Simulation summary

(111)-oriented Sr2MgTeO6 surface (C2/m, No. 12)
functional: r2SCAN
surface energy: 1.36 J/m2

Zr2PbC (P63/mmc)
functional: PBEsol
bulk elastic modulus: 128 GPa

LiSr3RuO6 (R-3c)
functional: the RPA on the spins' coupling (on r²SCAN+U's orbitals)
RPA energy gain of ferromagnetic over antiparallel alignment: -20 meV per magnetic atom

KFe2Al3Si2O10(OH)2 (P1, No. 1)
functional: HSE06
calculated minimum direct band gap: 3.79 eV

CoAlSi (Pnma), temperature: 1600
functional: PET-MAD, by classical dynamics at 300 K
coefficient of linear thermal expansion (CLTE) at 300 K from MD simulations using a universal machine-learning potential: 10.7 ppm/°C

zircon-type ErVO4
functional: r2SCAN
V/N: 12.9 Å³ per atom
experiment: volume = 13.17 Å³/atom (diffraction)

La3NiAlS7 (P63, No. 173)
functional: HSE06
calculated minimum direct band gap: 3.08 eV

NbAu (Pmmn, No. 59)
functional: r2SCAN
shear modulus μ: 59 GPa
elastic modulus (E): 161 GPa

Fe9Ge (C2/m)
functional: r2SCAN
maximum on-site magnetic moment: 2.74 Bohr magnetons
saturation magnetic polarisation J_s: 2.26 T
magnitude of the spin polarization at the Fermi level: 18 %
energy of the lowest non-ferromagnetic order relative to the ferromagnetic state: 117 meV per magnetic atom

Cs2Ca3Br8 (C2/m, No. 12)
functional: G0W0 from r²SCAN
smallest direct quasiparticle gap from G0W0 on top of r2SCAN: 7.46 eV
smallest vertical gap minus band gap by single-shot GW on r2SCAN orbitals: 0.06 eV

CdIn2F4 (I4/mmm, No. 139)
functional: rev-vdW-DF2
mass per unit volume: 5.76 g/cm^3
energy above the convex hull of competing phases: -1 meV per atom

MoNi4As2 (P42/mnm, No. 136)
functional: r2SCAN
magnetization M: 0.00 μB per atom

(10-11)-oriented Ag6CdF12 surface (R-3, No. 148)
functional: r2SCAN
vacuum work function: 6.58 eV

Ti6PtGa (Pm-3)
functional: the RPA on formation and cohesion (on r²SCAN's orbitals)
remark: from hcp Ti
ACFDT-RPA formation energy: -0.46 eV per atom

chalcopyrite AgAlTe2
functional: r²SCAN+rVV10
E_rel (α-NaFeO2 type): 123 meV per atom

triclinic Ag2Mo2O7
functional: r²SCAN+U
bulk elastic modulus: 62 GPa

okayamalite (Ca2SiB2O7)
functional: derived from the RPA on formation and cohesion (on r²SCAN's orbitals)
E_form(RPA) normalised by the number of O atoms: -5.35 eV

FeIr4 (I4/m)
functional: r2SCAN
maximum on-site magnetic moment: 3.19 Bohr magnetons
saturation magnetic polarisation J_s: 0.00 T
magnitude of the spin polarization at the Fermi level: 0.00 %
energy of the lowest non-ferromagnetic order relative to the ferromagnetic state: -24 meV per magnetic atom

RbNa2BO3 (Pmmn, No. 59)
functional: diffusion Monte Carlo on cohesion (with LDA's fixed nodes, against r²SCAN)
change in cohesive energy on going from DFT to diffusion QMC: 0.02 eV per atom

Na2H4Te2O7 (P-1)
functional: HSE06
calculated band gap E_g: 5.01 eV

Bi2Po3 (R-3m, No. 166)
functional: vdW-DF-cx
magnetization M: 0.00 μB per atom

Pt3PbSnSe2 (R-3m, No. 166), nonmagnetic calculation
functional: r²SCAN+rVV10
calculated band gap E_g: 0.00 eV

Fe5Pt3 (Cmmm, No. 65)
functional: r2SCAN
mass per unit volume: 13.22 g/cm^3
energy above the convex hull of competing phases: 32 meV per atom
cohesive energy of the solid: 5.29 eV per atom
density of states at the Fermi energy: 0.55 per eV per atom

Sc2SCl2 (C2/m, No. 12)
functional: derived from ABINIT (r²SCAN) and from the RPA on formation and cohesion (on r²SCAN's orbitals)
absolute difference between the RPA and DFT formation energies: 0.09 eV per atom